formula, symmetry, system, lab value, functional, remark, maximum zone-center phonon frequency (no LO-TO splitting) [cm-1]
Cu2 In1 Sn4, R-3m, -, -, SevenNet-0 (machine-learned potential), without LO-TO splitting, 134
Ag3 Cu1 Ti2, P-6m2, -0.75% biaxial strain parallel to (11-20), -, GGA-PBEsol, without LO-TO splitting, 239
Ba2 O4 V1, I4/mmm, +1% biaxial strain parallel to (100), -, r²SCAN, without LO-TO splitting, 551
I4 Rb1 S1 Ta1, C2, -, -, rVV10, without LO-TO splitting, 428
Ge1 S4 Sc2, R-3m, -, -, HSE06+D3(BJ), without LO-TO splitting, 400
ordered Mg₀.₂₅Cd₀.₇₅S, P-43m, -2.4% biaxial strain parallel to (001), -, PET-OMat-S (machine-learned potential), without LO-TO splitting, 330
Ca3 O6 W1, C2/m, uniaxial strain ε = +3% along [100], "unstrained Ca3 O6 W1 (P21/c): highest zone-centre phonon = 811 cm⁻¹ (powder, Raman)", GGA-PBEsol, without LO-TO splitting, 800
Bi2 Se5, C2/m, -, -, rVV10, without LO-TO splitting, 188